Computed values

Crystal & Space group & System & Theory & Remark & Enthalpy of formation [eV/atom] & measured \\
\hline
SnGe$_{2}$O$_{6}$ & C2 & P1 ordering, 33% unlike pairs & DFT-r2SCAN & - & -1.68 & - \\
BaSrNb2O6 & Fm-3m & - & MACE-MPA-0 (machine-learned potential) & - & -2.91 & - \\
VSi2 & I4/mmm & - & MACE-MPA-0 (machine-learned potential) & - & -0.43 & VSi2 (P6422): formation enthalpy = -112 kJ/mol (give or take 0.021, by high-temperature calorimetry) \\
TiMoRu$_{2}$ & P4/mmm & - & PET-MAD-S 1.6 (machine-learned potential) & - & -0.32 & - \\
CoCu$_{2}$Al & P4mm & - & DFT-PBEsol & - & -0.16 & - \\
rock-salt GeC & Fm-3m & - & DFT-r2SCAN & doubtful: it includes the strain energy of another functional's geometry & 1.23 & - \\
BaSrF2Cl2 & R-3m & - & vdW-DF-C09 & - & -3.43 & - \\
Tl$_{2}$InSbS$_{4}$ & P-42c & - & DFT-PBE & - & -0.23 & - \\